Task: estimate the HSE06@PBE result for the (111) surface plane of cubic strontium fluoride (d_slab = 16.9 Å).
Answer: E_vac − E_CBM 1.12 eV

Q: What does optB86b-vdW give for an ultrathin sheet of Ge2SSe (P2_1/m, monoclinic) (4 monolayers)?
A: The E_vac − E_CBM is 3.76 eV.

Task: estimate the revPBE result for the (100) surface plane of GaAl2As3 (I-4m2, tetragonal) (d_slab = 4.1 Å).
Answer: E_vac − E_CBM 3.38 eV

Task: estimate the LDA result for the (11-20) surface plane of Y2ScAlO6 (R-3, rhombohedral) (d_slab = 10.9 Å).
Answer: E_vac − E_CBM 2.71 eV

Q: What does HSE06 give for a sheet of HfZrSe4 (C2/m) (1 layer)?
A: The E_vac − E_CBM is 4.93 eV.

When BN (cubic, F-43m) is measured, the electron affinity is -0.3 eV.
Q: What does rVV10 give for an ultrathin sheet of boron nitride (P-6m2, hexagonal) (3 monolayers)?
A: The E_vac − E_CBM is 1.41 eV.

Q: What does BLYP give for an ultrathin sheet of Bi3SbS6 (remark: doubtful)?
A: The E_vac − E_CBM is 4.11 eV.

Task: estimate the HSEsol result for the (10-10) surface of H4NF (P63mc) (7.5 Å film).
Answer: E_vac − E_CBM 0.72 eV

Task: estimate the PBEsol result for the (110) surface plane of zinc-blende SiGe (5.9 Å film with H-terminated surfaces).
Answer: E_vac − E_CBM 3.23 eV

Q: What does PBEsol+D3 give for an ultrathin sheet of InSbSTe2 (R3m, rhombohedral) (3 monolayers) (remark: doubtful)?
A: The E_vac − E_CBM is 4.91 eV.

Task: estimate the HSE06@PBE result for an ultrathin sheet of AgGaBr4 (C2/m, monoclinic) (1-layer-thick film).
Answer: E_vac − E_CBM 4.41 eV

Q: What does HSE06@PBE give for the (010) surface plane of SnGeSTe (Cm, monoclinic) (d_slab = 4.2 Å)?
A: The E_vac − E_CBM is 3.57 eV.

Task: estimate the HSE06@PBE result for the (010) surface plane of InGaS3 (Cm, monoclinic) (d_slab = 7.7 Å).
Answer: E_vac − E_CBM 4.13 eV

Q: What does r2SCAN+rVV10 give for an ultrathin sheet of CdI2-type hafnium disulphide (5 monolayers)?
A: The E_vac − E_CBM is 5.24 eV.

Q: What does r2SCAN+rVV10 give for the (010) surface plane of In3AlP4 (Cm, monoclinic) (d_slab = 8.3 Å)?
A: The E_vac − E_CBM is 3.94 eV.

In experiments on CuGaSe2 (I-42d), the electron affinity is 4 eV.
Task: estimate the LDA result for the (110) surface plane of chalcopyrite copper gallium selenide (I-42d, tetragonal) (d_slab = 4.0 Å).
Answer: E_vac − E_CBM 3.98 eV

Q: What does LDA give for an ultrathin sheet of BiSbSe3 (R3m, rhombohedral) (2 monolayers)?
A: The E_vac − E_CBM is 5.21 eV.

Measurements on Si3N4 (amorphous) find an electron affinity of 2.1 eV.
Task: estimate the PW91 result for the (0001) surface plane of β-silicon nitride (d_slab = 5.8 Å).
Answer: E_vac − E_CBM 3.93 eV

Q: What does PBEsol give for an ultrathin sheet of InGaSe2 (R3m, rhombohedral) (3 monolayers) (remark: doubtful)?
A: The E_vac − E_CBM is 4.94 eV.

Q: What does HSE06 give for the (11-20) surface of BaSrCuO2Br (R3m) (6.1 Å film)?
A: The E_vac − E_CBM is 1.39 eV.

Task: estimate the WC result for an ultrathin sheet of molybdenum(IV) sulfide.
Answer: E_vac − E_CBM 4.34 eV

Task: estimate the HSE06@PBE result for the (11-20) surface plane of InGaAl2N4 (P3m1, trigonal) (d_slab = 8.1 Å).
Answer: E_vac − E_CBM 3.92 eV

Task: estimate the LDA result for the (11-20) surface plane of Pb2SSe (R-3m, rhombohedral) (d_slab = 4.3 Å).
Answer: E_vac − E_CBM 3.53 eV

Q: What does PBEsol give for the (0001) surface of In2S3 (R-3c) (5.9 Å film)?
A: The E_vac − E_CBM is 4.60 eV.

Q: What does PBEsol give for the (11-20) surface of MgCdZn3Se5 (R3m) (8.2 Å film)?
A: The E_vac − E_CBM is 3.91 eV.

Q: What does HSE06@PBE give for the (010) surface of orthorhombic MgSiN2 (Pna21) (16.2 Å film)?
A: The E_vac − E_CBM is 2.02 eV.

Q: What does PBE give for the (001) surface plane of gallium(II) chloride (Pnna, orthorhombic) (d_slab = 9.5 Å)?
A: The E_vac − E_CBM is 3.11 eV.

In experiments on CdS (P63mc), the electron affinity is 4.8 eV (single crystal, photoemission).
Task: estimate the HSE06@PBE result for the (10-10) surface of wurtzite CdS (P63mc) (3.6 Å film).
Answer: E_vac − E_CBM 3.59 eV

Q: What does PBE give for the (100) surface of InAl2P2As (Imm2) (6.0 Å film)?
A: The E_vac − E_CBM is 4.98 eV.

Q: What does PBEsol give for the (110) surface plane of calcium chloride (Fm-3m, cubic) (d_slab = 4.7 Å)?
A: The E_vac − E_CBM is 1.87 eV.

Q: What does PBE give for the (0001) surface of ilmenite-type ZnSnO3 (R-3) (14.3 Å film)?
A: The E_vac − E_CBM is 5.18 eV.

Q: What does PBE give for the (11-20) surface plane of Ga3Al2PAs4 (R3m, rhombohedral) (d_slab = 8.1 Å)?
A: The E_vac − E_CBM is 4.05 eV.